When Zn2SSe (P3m1) (-3.6% biaxial strain parallel to (0001), zero out-of-plane strain) is calculated with HSE06@PBE, the calculated smallest direct gap is 2.803 eV.
We ran PBE on h-boron nitride (P6_3/mmc) and found that its calculated smallest direct gap is 3.531 eV. When BN (hexagonal layered, P63/mmc) is measured, the smallest direct gap is 6.36 eV (film, 300 K, photocurrent excitation spectroscopy).
When LiGaAs2O7 (C2) is calculated with rSCAN, the calculated smallest direct gap is 3.238 eV.
When cadmium(II) telluride (CdTe) (+2.4% strain applied along the [001] axis) is calculated with B3LYP+D3(BJ), the calculated smallest direct gap is 1.827 eV. When unstrained CdTe (F-43m) is measured, the band gap is 1.45 eV (298 K).
We ran RPBE on BiAgSeTe (R3m) and found that its calculated smallest direct gap is 1.045 eV.
We ran PBEsol on a two-dimensional crystal of TiSnS4 (constrained to the HfSnS4 lattice) and found that its calculated smallest direct gap is 0.657 eV.
When Li2GeWO6 (P4/m) (constrained to the Li2PbWO6 lattice) is calculated with PBE, the calculated smallest direct gap is 1.221 eV.
When antimony(III) sulfide (Sb2S3) (C2/m) is calculated with PBE+D3(BJ), the calculated smallest direct gap is 0.868 eV. As measured, Sb2S3 (Pnma) has a smallest direct gap of 1.72 eV (single crystal, optical absorption).
We ran HSE06@PBE on a two-dimensional crystal of In3GaTe4 (isotropic in-plane strain of +3%) and found that its calculated smallest direct gap is 1.415 eV.
We ran GW (G0W0@PBE) on GaAlPSb (P3m1) and found that its calculated smallest direct gap is 0.762 eV.
We ran r2SCAN on yttrium orthotantalate (YTaO4) (P-4m2) (at 4 gigapascals) and found that its calculated smallest direct gap is 3.302 eV. Measurements on YTaO4 (C2/c) at ambient pressure find an optical gap of 5.0 eV (single crystal, absorption edge from Tauc plots of polarized transmittance).
When In2GaAlN4 (P3m1) (at 9 gigapascals) is calculated with LDA, the calculated smallest direct gap is 0.713 eV.
We ran PBE0 on cubic perovskite barium titanium oxide and found that its calculated smallest direct gap is 3.933 eV. Experiment gives it a band gap of 3.41 eV (thermal gap from high-temperature equilibrium conductivity (above 600 C), conductivity minimum vs PO2).
We ran vdW-DF2 on K6Si2O7 (P2_1/c) and found that its calculated smallest direct gap is 3.528 eV.
When ScInN2 (R-3m) (biaxial ε∥ = +3%, (10-10) plane) is calculated with GW (G0W0@PBE), the calculated smallest direct gap is 2.765 eV.
When Pb2SSe (R-3m) is calculated with GW (G0W0@PBE), the calculated smallest direct gap is 0.634 eV. As measured, PbS0.5Se0.5 (alloy, Fm-3m) has a band gap of 0.33 eV (300 K).